Computed values

monoclinic ZrB₈ (Cm); r2SCAN; volume per atom: 8.3 Å³/atom
rhombohedral LiBePO₄ (R3); r2SCAN; volume per atom: 9.7 Å³/atom
rhombohedral LuSc₃O₆ (R3̄); r2SCAN; volume per atom: 12.5 Å³/atom
SnGeSiS6 (P-1); r2SCAN+rVV10; volume per atom: 23.9 Å³/atom
CuMgMnPtSe4 (P-3m1); r2SCAN+rVV10; volume per atom: 19.2 Å³/atom
orthorhombic TlFeO(CO₃) (Pbca); r2SCAN+U; volume per atom: 13.8 Å³/atom
orthorhombic Hf₂Si₃Bi₂ (Pmmn); r2SCAN+rVV10; volume per atom: 20.5 Å³/atom
hexagonal Mo₅N₆ (P6₃/mcm); r2SCAN+rVV10; volume per atom: 10.4 Å³/atom
hexagonal MnFeO₂(OH) (P6₃mc); r2SCAN+U+rVV10; volume per atom: 10.9 Å³/atom
orthorhombic SiTe₃ (Pna2₁); r2SCAN; volume per atom: 37.5 Å³/atom
CrBO3 (R-3c); r2SCAN+U; volume per atom: 8.7 Å³/atom; vs measured: volume = 8.59 Å³/atom (diffraction)
monoclinic AuScTe₃ (Cm), NM calculation; r2SCAN+rVV10; volume per atom: 29.1 Å³/atom
hexagonal MnNiP (P6̄2m); r2SCAN; volume per atom: 11.8 Å³/atom
triclinic Pd₁₃As₂ (P1̄); r2SCAN; volume per atom: 15.2 Å³/atom
trigonal MoMnSb₂ (P3m1); r2SCAN+rVV10; volume per atom: 22.7 Å³/atom
cubic Mn₃CoGe (P2₁3); r2SCAN; volume per atom: 13.4 Å³/atom
monoclinic SrNi₂C₂ (C2); r2SCAN; volume per atom: 14.2 Å³/atom
hexagonal Cu₂PF (P6/mmm); r2SCAN+rVV10; volume per atom: 16.8 Å³/atom
orthorhombic CsRb₅Te₃ (Pnma); PBEsol; volume per atom: 46.8 Å³/atom
monoclinic Sr₃Nb₂As₄ (C2/c); r2SCAN; volume per atom: 27.8 Å³/atom
monoclinic SnMoO₅ (C2/m); r2SCAN+rVV10; volume per atom: 12.8 Å³/atom
monoclinic Li₂VMo₃N₆ (Cm); PBEsol; volume per atom: 9.0 Å³/atom
monoclinic Zn₂BeO₃ (P2₁); r2SCAN; volume per atom: 9.9 Å³/atom
rhombohedral CoTe₂ (R3̄m); r2SCAN+rVV10; volume per atom: 24.9 Å³/atom; vs measured: CoTe2 (Pnnm): volume = 21.60 Å³/atom (diffraction)
NaAuHfO3 (C2/m); r2SCAN; volume per atom: 13.9 Å³/atom
monoclinic Ni₂PdSnO₅ (C2/c); r2SCAN+U+rVV10; volume per atom: 10.8 Å³/atom
tetragonal ordered LiIn₀.₅Al₀.₅Ge (P4̄m2); r2SCAN; volume per atom: 19.3 Å³/atom
orthorhombic HoCr₂O₅ (Cmcm); r2SCAN+U; volume per atom: 12.2 Å³/atom
cubic CdTi₂Te₄ (Fd3̄m); r2SCAN; volume per atom: 29.9 Å³/atom
tetragonal Cs₄Mn₃(AsF₆)F₉ (P4/nmm); r2SCAN+U; volume per atom: 17.2 Å³/atom
Ni2CoMoO6 (P-1); r2SCAN+U; volume per atom: 10.5 Å³/atom
monoclinic HfFeCoH₃ (C2); PBEsol; volume per atom: 7.9 Å³/atom